Within PET-MAD-S 1.6+D3(BJ) (machine-learned potential), BiAsSb2S3Te3 in Pm is found to have an average volume per atom of 28.6 Å3/atom.
Within MACE-MPA-0 (machine-learned potential), Ag10Au2In3Bi in Pmmm is found to have an average volume per atom of 19.6 Å3/atom.
Within PBEsol, WV2O6 in C2 (spins ferromagnetic) is found to have an average volume per atom of 20.0 Å3/atom. In experiments on WV2O6 (P42/mnm), the volume is 10.55 Å³/atom (diffraction).
GaAlAs2 in P3m1 was studied in rSCAN, where its average volume per atom equals 22.9 Å3/atom.
Co4AgPd in P4/mmm was studied in r2SCAN, where its average volume per atom equals 12.7 Å3/atom.
Ti4O5 in I4/m was studied in SevenNet-0 (machine-learned potential), where its average volume per atom equals 10.2 Å3/atom.
AgCu in R-3m (+1.5% [0001] uniaxial strain) was studied in PBEsol, where its average volume per atom equals 14.4 Å3/atom.
Within r2SCAN, CoPdAu2Sn4 in C2/m (-0.8% (100) biaxial strain) is found to have an average volume per atom of 20.1 Å3/atom.